DFT results

PET-OMAD-S+D3(BJ) (machine-learned potential) run on As2Se3 (C2/m, monoclinic) finished: lowest optical-branch frequency at the BZ center (negative for an imaginary mode) = 60.68 cm^-1
DFT (PBEsol) run on NaLaMn2O6 (P4/mmm, tetragonal), +1.6% uniaxial strain along [110] (remark: not the ground state) finished: avg. transverse strain ε_T = -0.416 %
B3LYP run on Ruddlesden-Popper Sr2SnO4 (I4/mmm, tetragonal), -2% biaxial strain in the (100) plane finished: calculated bandgap energy = 5.2 eV; vs observed: unstrained Sr2SnO4 (Cmce): optical gap = 4.6 eV (roughly, at an unstated temperature, by optical absorption)
SevenNet-0 (machine-learned potential) run on Al2O3 (R3m, rhombohedral) finished: formation energy per atom = -2.9 eV atom⁻¹; vs observed: Al2O3 (corundum, R-3c): formation enthalpy = -1675.7 kJ/mol, or -3.4735 eV/atom (single crystal, 298.15 K, combustion calorimetry)
AM05 run on TaSiC2 (P63mc, hexagonal) finished: density of states within about 0.2 eV of the Fermi energy = 0.342 states/eV per atom
DFT (PBEsol) run on L12 Au3Ni (Pm-3m, cubic) (remark: doubtful) finished: density of states within about 0.2 eV of the Fermi energy = 0.614 states/eV per atom
DFT (PBE) run on NiAs-type NiS finished: lowest optical-branch frequency at the BZ center (negative for an imaginary mode) = 86.81 cm^-1
RPBE run on B2 CuTi (Pm-3m, cubic) finished: average volume per atom = 15 Å³/atom; vs observed: CuTi (P4/mmm): volume = 14.08 Å³/atom (diffraction)
DFT (PBE) run on 8H-SiC (P63mc), -0.75% biaxial strain in the (0001) plane finished: a-axis length = 3.077 Å, lattice parameter c = 20.31 Å, D_calc = 3.199 g cm⁻³, average nearest-neighbour interatomic distance = 1.888 Å, shortest center-to-vertex distance in the C coordination polyhedron = 1.887 Å, maximum distance from C to its first-shell neighbors = 1.904 Å; vs observed: unstrained SiC (6H, P63mc): density = 3.22 g/cm³ (ceramic, hot pressed, 92% 6H with minor other polytypes, minimal porosity); unstrained SiC (8H1 (ccch stacking), P63mc): a = 3.079, c = 20.147 Å
HSE06@PBE run on YGa3O6 (R3), -2% biaxial strain in the (0001) plane finished: calculated bandgap energy = 4.4 eV
DFT (r2SCAN) run on rhombohedral BaTiO3 (R3m) finished: average volume per atom = 13 Å³/atom; vs observed: volume = 12.83 Å³/atom (diffraction)
r2SCAN+rVV10 run on KLaBiTaO6 (P4mm, tetragonal) (remark: doubtful: it includes the strain energy of another functional's geometry) finished: formation energy per atom = -2.7 eV atom⁻¹
DFT (PBEsol) run on Si5C3Ge2 (Imm2, orthorhombic), +2% biaxial strain in the (001) plane finished: density of states within about 0.2 eV of the Fermi energy = 0.145 states/eV per atom, E(ε) − E(0) = 7.321 meV atom⁻¹, mean biaxial stress (tension positive) = 4.524 GPa
DFT (PBEsol) run on HfZr2SiO8 (Amm2, orthorhombic), on the lattice of HfZr2TiO8 finished: conduction-band effective mass = 0.72 m_0
Stillinger-Weber (force field) run on ordered Cd0.25Zn0.75Te (P3m1, trigonal), +1.5% uniaxial strain along [0001] finished: E(ε) − E(0) = 1.229 meV atom⁻¹, σ_uniaxial (tensile > 0) = 0.898 GPa
DFT (PBE) run on GeSi2N4 (P21/m, monoclinic) finished: a-axis length = 7.788 Å, unit-cell parameter b = 2.983 Å, lattice parameter c = 7.819 Å, D_calc = 3.888 g cm⁻³, average nearest-neighbour interatomic distance = 1.757 Å, lattice angle β of the conventional cell = 119.7 degrees
DFT (PBE) run on Ta3W2Ru5 (P2/m), +1% biaxial strain in the (001) plane finished: density of states within about 0.2 eV of the Fermi energy = 0.607 states/eV per atom, mean biaxial stress (tension positive) = 3.643 GPa
PET-OMat-S (machine-learned potential) run on ordered Hg0.5Zn0.5Se (P3m1, trigonal), at 1.5 GPa finished: average volume per atom = 26 Å³/atom
DFT (r2SCAN) run on antifluorite Li2Se (Fm-3m), +1% biaxial strain in the (110) plane finished: E(ε) − E(0) = 0.760 meV atom⁻¹, mean biaxial stress (tension positive) = 0.788 GPa
DFT (LDA) run on ordered Ta0.2Nb0.8N (Amm2, orthorhombic), -0.8% biaxial strain in the (001) plane finished: density of states within about 0.2 eV of the Fermi energy = 0.116 states/eV per atom
DFT (PBEsol) run on Ag3Sb (Pm-3m, cubic) finished: K_0 = 102 GPa
DFT (PBE) run on ordered PtGe0.25Si0.75 (Pm, monoclinic) finished: average volume per atom = 16 Å³/atom
r2SCAN+rVV10 run on YbTe (Fm-3m, cubic), on the lattice of EuTe (remark: 4f levels left out) finished: calculated bandgap energy = 2.0 eV; vs observed: unstrained YbTe (Fm-3m): band gap = 1.8 eV (from the 4f states to the 5d bands, at an unstated temperature)
vdW-DF2 run on AlCu (P-6m2) finished: lowest optical-branch frequency at the BZ center (negative for an imaginary mode) = 158.9 cm^-1